ordered Bi₂Te₁.₅S₁.₅ (space group Pmn2₁, orthorhombic), shear strain of +0.75% between the [010] and [100] directions / DD-r2SCANH / computed direct band gap 1.264 eV; vs measured: unstrained Bi2Te1.5S1.5 (alloy, R-3m): band gap 0.2 eV (ARPES at 10-80 K)
Hf₄N₃O (space group Cmmm, orthorhombic) / HSE03+SOC / V/N 11.6 Å3/atom